{"formula": "triclinic CaLaTaO4F2", "sg": "P-1, no. 2", "xc": "DFT-r2SCAN", "bulk elastic modulus [GPa]": 109}
{"formula": "RhAuSn3", "sg": "R3m", "xc": "DFT-r2SCAN", "net spin moment [μB/atom]": 0.0}
{"formula": "tetragonal LiCu2AsS4(112) slab", "sg": "I-4, no. 82", "xc": "DFT-r2SCAN", "remark": "may be polar", "γ_surf [J/m^2]": 0.4}
{"formula": "triclinic LiCa7Fe8Te8O48", "sg": "P1, no. 1", "xc": "r2SCAN+U", "enthalpy of formation [eV atom⁻¹]": -1.7}
{"formula": "tetragonal CoNiSi4(101) slab", "sg": "P4/mmm, no. 123", "case": "slab: large", "xc": "the study of adsorption in BEEF-vdW (on RPBE's structures)", "BEEF-vdW ensemble spread of the H* binding energy [eV]": 0.12, "BEEF-vdW ensemble spread of the N* binding energy [eV]": 0.34, "BEEF-vdW ensemble uncertainty in the adsorption energy difference between H and N [eV]": 0.43}
{"formula": "orthorhombic Na2GeO3 (sodium germanate)", "sg": "Cmc2_1, no. 36", "case": "(100) face", "xc": "DFT-r2SCAN", "γ_surf [J/m^2]": 0.5}
{"formula": "trigonal Rb3V5O14", "sg": "P31m, no. 157", "xc": "DFT-r2SCAN", "density [g/cc]": 3.50, "decomposition energy (negative if stable) [meV atom⁻¹]": -15, "crystal binding energy relative to isolated atoms [eV atom⁻¹]": 5.52}
{"formula": "orthorhombic GaAlP2", "sg": "Pmc2_1, no. 26", "xc": "DFT-r2SCAN", "density [g/cc]": 3.23, "decomposition energy (negative if stable) [meV atom⁻¹]": 11, "crystal binding energy relative to isolated atoms [eV atom⁻¹]": 3.93}
{"formula": "chalcopyrite cadmium germanium arsenide", "xc": "r2SCAN+rVV10", "bulk elastic modulus [GPa]": 64, "experimental value": "bulk modulus 69.9 GPa (from the measured elastic constants of Hailing et al. 1982)"}
{"formula": "tetragonal Nb2ReRuAu2", "sg": "P4mm, no. 99", "xc": "DFT-r2SCAN", "volume [Å^3/atom]": 17}
{"formula": "monoclinic Ni12Sb3As2", "sg": "P2/m, no. 10", "xc": "r2SCAN+rVV10", "bulk elastic modulus [GPa]": 171}
{"formula": "Ni4Ga3Sb", "sg": "Im-3m", "xc": "r2SCAN+rVV10", "shear modulus of elasticity [GPa]": 38, "Young's modulus [GPa]": 104}
{"formula": "orthorhombic Al2Si34C35O", "sg": "Pmm2, no. 25", "xc": "DFT-r2SCAN", "shear modulus of elasticity [GPa]": 194, "Young's modulus [GPa]": 450}
{"formula": "tetragonal MgZr4N5(310) slab", "sg": "I4/m, no. 87", "xc": "DFT-r2SCAN", "work function [eV]": 2.1}
{"formula": "tetragonal CoMn4N4", "sg": "I4/mmm, no. 139", "xc": "DFT-r2SCAN", "enthalpy of formation [eV atom⁻¹]": -0.5}
{"formula": "Sc8C3N", "sg": "R-3m", "xc": "DFT-r2SCAN", "shear modulus of elasticity [GPa]": 59, "Young's modulus [GPa]": 146}
{"formula": "triclinic MgAl2Si10O24", "sg": "P1, no. 1", "xc": "DFT-r2SCAN", "EST (electron) [eV]": 0.99, "electron polaron level depth (E_CBM − ε_pol) [eV]": 2.84, "Mg-centered electron polaron level depth [eV]": 2.84}
{"formula": "monoclinic Sr2Si3O8", "sg": "P2_1, no. 4", "xc": "DFT-r2SCAN", "STH level depth [eV]": 2.88, "hole self-trapping energy [eV]": 1.26, "STH level depth on oxygen [eV]": 2.88}
{"formula": "NaTaSe2", "sg": "P-6m2", "xc": "r2SCAN+rVV10", "shear modulus of elasticity [GPa]": 40, "Young's modulus [GPa]": 101}
{"formula": "rhombohedral Sr3BeO4(0001) slab", "sg": "R-3c, no. 167", "case": "alternative termination", "xc": "DFT-r2SCAN", "remark": "may be polar", "γ_surf [J/m^2]": 1.2}
{"formula": "ScTiSi", "sg": "P4/nmm", "xc": "DFT-r2SCAN", "remark": "the magnetic order is undecided", "maximum on-site magnetic moment [μB]": 0.60, "lowest energy among non-FM spin configurations, referenced to FM [meV per magnetic atom]": 1}
{"formula": "trigonal LiSrCdAsS", "sg": "P-3m1, no. 164", "xc": "r2SCAN+rVV10", "bulk elastic modulus [GPa]": 51}
{"formula": "CsCl-type RuSi", "sg": "Pm-3m", "xc": "DFT-r2SCAN", "volume [Å^3/atom]": 12}
{"formula": "monoclinic Pb3Bi24ThTe12Se12S4", "sg": "Cm, no. 8", "xc": "r2SCAN+rVV10", "enthalpy of formation [eV atom⁻¹]": -0.4}